First-principles data

Task: estimate the r2SCAN+rVV10 result for Pd1 Te2 (space group P3̄m1).
Answer: degree of elongation of the equilibrium particle shape 1, flatness of the Wulff construction 1.57, proportion of the equilibrium particle surface occupied by the dominant facet type 39 %, weighted surface energy γ̄ (Wulff shape) 0.52 J/m², formation energy of a 5 nm nanoparticle -0.243 eV/atom and equilibrium crystal shape (ECS) sphericity Ψ 0.88

Q: What does HSE06 give for AgPS (space group I-4)?
A: The computed smallest valence-to-conduction band separation at the same k-point is 2.40 eV and the computed fundamental gap including spin–orbit effects is 2.17 eV.

Q: What does r2SCAN+rVV10 give for B1 K3 S3 (space group P2₁/c)?
A: The volumetric mass density is 2.10 g/cm³, the E_hull (compound itself excluded from the hull) is -112 meV/atom and the cohesive energy is 3.85 eV/atom.

Q: What does r2SCAN+rVV10 give for Y2IrGa3 (space group Pmc21)?
A: The shear modulus is 51 GPa and the modulus of elasticity in tension is 132 GPa.

Task: estimate the r2SCAN+rVV10 result for Bi1 Gd3 O3 (space group C2/m).
Answer: cell volume per atom 19 Å³/atom

Task: estimate the HSE06 result for ZrAsSe (space group C2/m).
Answer: computed band-gap energy 0.0 eV

Q: What does HSEsol give for Cd8 Hg3 S12 Zn1 (space group P1)?
A: The computed fundamental gap including spin–orbit effects is 1.61 eV, the volumetric mass density is 5.58 g/cm³ and the E_hull (compound itself excluded from the hull) is 6 meV/atom.

Task: estimate the r2SCAN+rVV10 result for RbBiCdTe3 (space group Cmcm).
Answer: bulk modulus B 22 GPa

Task: estimate the r2SCAN+U result for Ba7 Cu24 O32 Sr1 (space group Fmmm).
Answer: volumetric mass density 5.43 g/cm³ and E_hull (compound itself excluded from the hull) 12 meV/atom

Task: estimate the r2SCAN+rVV10 result for Ga1 Ge1 Nb1 (space group Fdd2).
Answer: volumetric mass density 8.07 g/cm³, E_hull (compound itself excluded from the hull) 29 meV/atom, cohesive energy 4.99 eV/atom and DOS at EF 0.30 per eV per atom

Task: estimate the r2SCAN result for Ge3 N2 Th4 (space group C2/m).
Answer: volumetric mass density 8.99 g/cm³, E_hull (compound itself excluded from the hull) 41 meV/atom, cohesive energy 6.24 eV/atom and DOS at EF 0.12 per eV per atom

Q: What does r2SCAN give for the (113̄) facet of O6 Ti2 Zr1 (space group P1)?
A: The surface energy is 1.2 J/m².

Task: estimate the r2SCAN result for Hf1 N6 Ti5 (space group C2/m).
Answer: heat of formation -1.9 eV/atom

Q: What does r2SCAN+U give for a neutral vacant Mn site (Va_Mn) in Cl1 F5 Mn3 (space group Cmmm) (manganese chemical potential at its upper limit)?
A: The formation enthalpy is 5.3 eV.

Q: What does r2SCAN give for Ba1 Ge2 Rh3 (space group Imma)?
A: The heat of formation is -0.7 eV/atom.

Q: What does RPBE give for the (011̄5) facet of Hf1 N2 Ti2 (space group R3̄m) (slab: large)?
A: The RPBE adsorption energy of H is -1.14 eV, the OH adsorption energy (RPBE) is -2.056 eV and the relative adsorption energy Ead(H) − Ead(OH) at the RPBE level is 0.92 eV.

Task: estimate the HSE06 (on a learned potential's structures, which DFT didn't relax again where its forces were small, with any size correction from that potential's own relaxations, and in HSE06's lattice) result for Ga1 In3 O6 (space group Ia3̄) (ion: Cu, by: interstitial, directions: 1).
Answer: HSE06 migration barrier of interstitial Cu along the lowest-energy path 0.801 eV

Task: estimate the DD-r2SCANH with spin-orbit coupling result for Sb1 Si1 Te3 (space group R3̄).
Answer: computed band-gap energy 0.9 eV
As measured, Sb1 Si1 Te3 (R-3) has a band gap of 0.6 eV (powder, optical absorption edge).

Task: estimate the HSE06 result for Ba1 Bi1 La1 O6 Sr1 (space group P1̄).
Answer: computed smallest valence-to-conduction band separation at the same k-point 3.87 eV

Task: estimate the the study of adsorption in HSE06 (starting from r2SCAN's structures) result for the (100) facet of Ca6 Hf1 O8 (space group Fm3̄m).
Answer: DFT-HSE06 adsorption energy of atomic fluorine -1.08 eV

Q: What does r2SCAN+U give for Fe4 Gd1 O12 Y3 (space group Pm)?
A: The cell volume per atom is 11 Å³/atom.

Q: What does r2SCAN give for C4 Hf1 Sc5 (space group C2/m)?
A: The bulk modulus B is 119 GPa.

Q: What does LDA give for Pt1 Ti1 Zn2 (space group Fm3̄m)?
A: The cell volume per atom is 14 Å³/atom.

Task: estimate the r2SCAN+rVV10 result for N11 Si6 Y3 (space group P4bm).
Answer: heat of formation -1.6 eV/atom